Computed values

At the PBE0@PBE level, rock-salt calcium selenide in Fm-3m, No. 225 (at 4 GPa) shows a theoretical band gap of 3.56 eV. Measurements on CaSe (NaCl type, Fm-3m) at ambient pressure find a band gap of 3.85 eV (single crystal, 2 K, indirect, X conduction band to Gamma valence band).
According to GW (G₀W₀@PBE), CsCl-type rubidium chloride (on the lattice of CsCl) has a theoretical band gap of 7.29 eV. Measurements on unstrained RbCl (Fm-3m) find a band gap of 8.3 eV.
At the r2SCAN level, AgAl3 in Cmmm, No. 65 shows a theoretical band gap of 0.00 eV.
At the HSE06@PBE level, β-cristobalite SiO2 in I-42d (+2% biaxial strain in the (001) plane) shows a theoretical band gap of 7.51 eV. In the lab, unstrained SiO2 (phase not stated) shows a band gap of 9.0 eV (indirect).
According to PBEsol, In2Ni in I4/mcm (on the lattice of Zr2Ni) has a theoretical band gap of 0.00 eV.
According to WC, α-Ta2C in P-3m1 has a theoretical band gap of 0.00 eV. As measured, Ta2C (P-3m1) has a band gap of 0 eV (a metal, no gap).
At the PBE level, MgGeN2 in R3m (-1.2% biaxial strain in the (0001) plane) (remark: doubtful: the gap is so narrow that the bands may be crossed or inverted) shows a theoretical band gap of 0.13 eV. In experiments on MgGeN2 (Pna21), the band gap is 4.28 eV (film, optical transmittance).
According to GW (G₀W₀@LDA), orthorhombic SiS2 in Ibam has a theoretical band gap of 4.25 eV.
At the HSE06 level, half-Heusler ZrCoSb in F-43m, No. 216 shows a theoretical band gap of 1.64 eV.
According to LDA, zincite (zinc oxide) (at 12 GPa) has a theoretical band gap of 0.89 eV. Experimentally, ZnO (P63mc) at ambient pressure has a band gap of 3.2 eV (300 K).
According to r2SCAN, bcc tantalum (-1.5% biaxial strain in the (001) plane) has a theoretical band gap of 0.00 eV. Experiment gives unstrained Ta (Im-3m) a band gap of 0 eV (a metal, no gap).
According to r2SCAN, Ta2Si (ditantalum silicide) in P-3m1, No. 164 has a theoretical band gap of 0.00 eV. When Ta2Si (I4/mcm) is measured, the band gap is 0 eV (metallic, no gap).
At the PBEsol+D3(BJ) level, beta-cesium chloride shows a theoretical band gap of 5.14 eV. When CsCl (CsCl type, Pm-3m) is measured, the band gap is 8.3 eV (mostly low-temperature values).
According to r2SCAN+rVV10, half-Heusler TiPdGe has a theoretical band gap of 0.76 eV.
At the PBEsol level, SrWO4 (strontium tungstate) in I41/a, No. 88 (on the lattice of CaWO4) shows a theoretical band gap of 4.32 eV.
At the HSE06@PBE level, wurtzite magnesium selenide (at 1.5 GPa) shows a theoretical band gap of 3.70 eV. In experiments on MgSe (zinc blende, F-43m) at ambient pressure, the band gap is 4.05 eV (300 K).
According to HSE06, InAl2SbAs2 in I-4m2 has a theoretical band gap of 1.45 eV.
According to PBEsol, ScAuGe in P63mc (-0.5% biaxial strain in the (0001) plane) has a theoretical band gap of 0.00 eV.
According to PBEsol, Al2PSb in P3m1 (at 1 GPa) has a theoretical band gap of 0.26 eV.
According to PBE, ε-titanium hydride in I4/mmm, No. 139 has a theoretical band gap of 0.00 eV. When TiH2 (Fm-3m) is measured, the band gap is 0 eV (metallic, no gap).
At the RPBE level, Zn2SiO4 in Fd-3m shows a theoretical band gap of 2.37 eV. In experiments on Zn2SiO4 (willemite, R-3), the band gap is 5.4 eV.
At the r2SCAN level, γ-TiCu (at 6 GPa) shows a theoretical band gap of 0.00 eV.
According to HSE06, HInO2 in Pmn21, No. 31 has a theoretical band gap of 3.72 eV. Measurements on it find an optical gap of 3.7 eV (at an unstated temperature, by diffuse reflectance, on a powder).
According to PBE, AlB2-type niobium diboride in P6/mmm, No. 191 (-1% biaxial strain in the (11-20) plane) has a theoretical band gap of 0.00 eV. Experimentally, unstrained NbB2 (P6/mmm) has a band gap of 0 eV (a metal, no gap).
At the HSE06 level, rock-salt lithium iodide shows a theoretical band gap of 5.68 eV. Experimentally, LiI (Fm-3m) has a band gap of 6.4 eV.
According to PBE0@PBE, MgCdS2 in P3m1, No. 156 has a theoretical band gap of 3.69 eV.
According to HSE06@PBE, zinc-blende BP in F-43m has a theoretical band gap of 1.97 eV. Experimentally, BP (F-43m) has a band gap of 2.0 eV (298 K).
At the PBEsol level, KI (potassium iodide) in Fm-3m, No. 225 shows a theoretical band gap of 3.86 eV. In experiments on it, the band gap is 6.34 eV (rock salt, mostly low-temperature values).
At the HSE06@PBE level, B2AsSb in R3m, No. 160 shows a theoretical band gap of 1.26 eV.
According to PBEsol, BaTiF6 (barium hexafluorotitanate) in R-3m, No. 166 (on the lattice of BaGeF6) has a theoretical band gap of 4.47 eV.
At the HSE06@PBE level, SrHgO2 in R-3m, No. 166 shows a theoretical band gap of 3.95 eV.
According to PBEsol, wurtzite gallium nitride has a theoretical band gap of 1.90 eV. As measured, it has a band gap of 3.5 eV (wurtzite, 300 K).